We ran r²SCAN+rVV10 on tetragonal La5BaTe8 (#82) and found that its magnetization M is 0.0 Bohr magnetons per atom. We ran r2SCAN on tetragonal ordered Nb2Se0.5S0.5 (#99) and found that its K_0 is 69 GPa. We ran r²SCAN, against HSE06's band edges on the point defect H_i in orthorhombic Ga3RbO5 (#57) and found that its formation energy of interstitial H⁺ with the Fermi level at the valence band maximum (H2 gas reference) is -2.24 eV. When orthorhombic Ga6MoHf (#65) is calculated with r2SCAN, the atomic volume is 16 Å³ per atom. We ran PBEsol on Rb3BaIn2Hf2SbO12 (P3m1) and found that its magnetization M is 0.0 Bohr magnetons per atom. When the point defect Ag_Sr in orthorhombic PtSr2O4 (#55) is calculated with the study of a defect (r²SCAN, against HSE06's band edges), the energy of formation of the defect with the Fermi energy at the gap centre, in the growth limit that favours it is 0.09 eV. When wolframite-type NiMoO4 (P2/c) is calculated with r²SCAN+U+rVV10, the modulus of rigidity is 52 GPa and the elastic modulus is 141 GPa. When tetragonal Al2NbHf (#139) is calculated with r2SCAN, the spin polarization of the current (negative for minority spin) is 0.00 %, the smallest principal plasma frequency is 4.94 eV, the highest Drude plasma frequency along any direction is 4.97 eV, the product of bulk resistivity and electron mean free path is 13.2 10⁻¹⁶ Ω m², the best-axis resistivity scaling figure of merit ρ_0 × λ is 12.7 10⁻¹⁶ Ω m² and the resistivity–mean free path product along the least favorable axis is 14.4 10⁻¹⁶ Ω m². When rhombohedral Ti9Zn8Mg6O32 (#166) is calculated with r²SCANh, the formation energy per atom is -2.8 eV atom⁻¹. We ran r2SCAN on tetragonal Al7Hf2NaSi (#129) and found that its theoretical VBM–CBM gap is 0.0 eV. When bixbyite Dy2O3 is calculated with DD-r²SCANH (remark: 4f levels left out), the theoretical VBM–CBM gap is 6.6 eV. In experiments on it, the band gap is 4.9 eV (optical edge). When tetragonal Mg16Sr15Si16 (#107) is calculated with r2SCAN, the atomic volume is 26 Å³ per atom. We ran r2SCAN on orthorhombic Co4La3Si3BI (#44) (remark: the magnetic order is undecided) and found that its magnetization M is 0.0 Bohr magnetons per atom. When Co3OsIr2 (P-62m) is calculated with r2SCAN, the atomic volume is 13 Å³ per atom. When orthorhombic PtPd2As6 (#61) (no spin) is calculated with r²SCAN+rVV10, the atomic volume is 18 Å³ per atom. When orthorhombic UMnO4 (#65) is calculated with r2SCAN, the maximum local moment m_max is 3.96 Bohr magnetons, the saturation magnetization is 0.75 T, the magnitude of the spin polarization at the Fermi level is 99 % and the energy by which FM order is favored over the best competing order is 13 meV per magnetic atom. When the (21-31) hexagonal Ir3Zr3SiB2 surface (#189) is calculated with r2SCAN, the E_surf is 2.4 J/m2. We ran r2SCAN on CoNi5Sn2 (Amm2) and found that its maximum local moment m_max is 1.60 Bohr magnetons, its saturation magnetization is 0.00 T, its magnitude of the spin polarization at the Fermi level is 0.00 % and its energy by which FM order is favored over the best competing order is -47 meV per magnetic atom. We ran r2SCAN on cubic FeSi7H6 (#215) and found that its crystallographic density D_x is 2.60 g/cc, its ΔE vs. competing phases is 162 meV atom⁻¹ and its cohesive energy per atom is 3.57 eV atom⁻¹. We ran DD-r²SCANH with spin-orbit coupling on hexagonal ZrBaGe3O9 (#188) and found that its DD-r²SCANH direct–fundamental gap difference E_g,dir − E_g is 0.10 eV. We ran a fit to the RPA's screening (on r²SCAN's bands) on Tl2SiO5 (C2/c) and found that its inverse screening length is 1.33 Å⁻¹. When TiIr2 (Cmmm) is calculated with r2SCAN, the crystallographic density D_x is 16.49 g/cc, the ΔE vs. competing phases is 1 meV atom⁻¹, the cohesive energy per atom is 7.14 eV atom⁻¹ and the DOS(E_F) is 0.56 per eV per atom. We ran HSE06 on Mg2WMo5S8 (P1) and found that its theoretical VBM–CBM gap is 1.9 eV. We ran r2SCAN on monoclinic GeSi2O6 (#15) and found that its formation energy per atom is -2.6 eV atom⁻¹.